Computed values

formula & symmetry & case & method & volume per atom [Å^3/atom] & observed \\
\hline
monoclinic Cu$_2$ZnSiS$_4$ (CZSiS) & Pc & - & r2SCAN & 17.9 & Cu2ZnSiS4 (Pmn21): volume = 18.26 Å³/atom (296 K, diffraction) \\
hexagonal Ir2 Y1 Zn3 & P6/mmm & - & PBEsol & 16.4 & - \\
orthorhombic BiInO$_3$ (bismuth indate) & Pnma & - & PBEsol & 13.7 & volume = 13.99 Å³/atom (diffraction) \\
hexagonal Pd1 Sn1 & P6/mmm & - & r2SCAN & 20.6 & Pd1 Sn1 (Pnma): volume = 18.74 Å³/atom (diffraction) \\
rhombohedral C5 Mo2 Ti2 W1 & R3m & - & PET-OMAD-S (machine-learned potential) & 10.1 & - \\
hexagonal C1 N2 O2 Y2 & P6$_3$/mmc & - & BEEF-vdW & 14.3 & - \\
Ir2AuCu21 & P2/m & - & PBEsol & 11.9 & - \\
orthorhombic Co5 Pt6 Si1 & Cmmm & - & PET-OMat-S (machine-learned potential) & 13.5 & - \\
cubic Ag$_3$PO$_4$ (silver(I) phosphate) & P$\bar{4}$3m & - & PBEsol & 14.0 & Ag3PO4 (P-43n): volume = 13.68 Å³/atom (diffraction) \\
tetragonal Al4 Mo1 Ni5 & P4/mmm & (001) biaxial strain, ε = +0.5% & PBEsol & 12.0 & - \\
tetragonal Cd1 Hg1 S4 Zn2 & I$\bar{4}$2m & uniaxial strain ε = +1% along [001] & Stillinger-Weber (force field) & 22.3 & - \\
monoclinic Ge1 Sn1 & C2/m & - & GFN1-xTB (tight binding) & 28.2 & - \\
tetragonal Co1 In2 Ni9 & P4/mmm & - & r2SCAN & 12.0 & - \\
trigonal Cs1 K1 Se1 Te1 & P3m1 & - & PET-OMat-S (machine-learned potential) & 46.0 & - \\
Xe & P63/mmc & at 6 GPa & rVV10 & 38.7 & - \\
beta-acetonitrile (C2H3N) & Cmc21 & at 6 GPa & rVV10 & 7.5 & C2H3N (Cmc21) at ambient pressure: volume = 10.74 Å³/atom (206 K, diffraction) \\
hexagonal C1 Zr3 & P6$_3$22 & - & PBEsol & 18.5 & - \\
orthorhombic Ca2 Pt1 Sn1 & Cmc2$_1$ & - & PBEsol & 24.4 & - \\
rhombohedral F1 H6 N1 Si1 & R3m & pressurized to 2 GPa & HSE06+D3 & 9.2 & - \\
monoclinic Cu3 In2 Pd3 Sb1 Sn1 & Pm & (001) biaxial strain, ε = +0.5% & SevenNet-0 (machine-learned potential) & 18.4 & - \\
BaPtGe & P213 & -2% biaxial strain in the (001) plane & r2SCAN & 25.7 & unstrained BaPtGe (P213): volume = 25.59 Å³/atom (diffraction) \\
ZrRu7 & Fm-3m & - & PET-OMat-S (machine-learned potential) & 14.6 & - \\
monoclinic Ba$_3$N$_2$ (tribarium dinitride) & C2/m & - & MACE-MPA-0 (machine-learned potential) & 30.8 & - \\
CdHgZn3Se5 & Imm2 & +2% biaxial strain in the (001) plane & Stillinger-Weber (force field) & 25.2 & - \\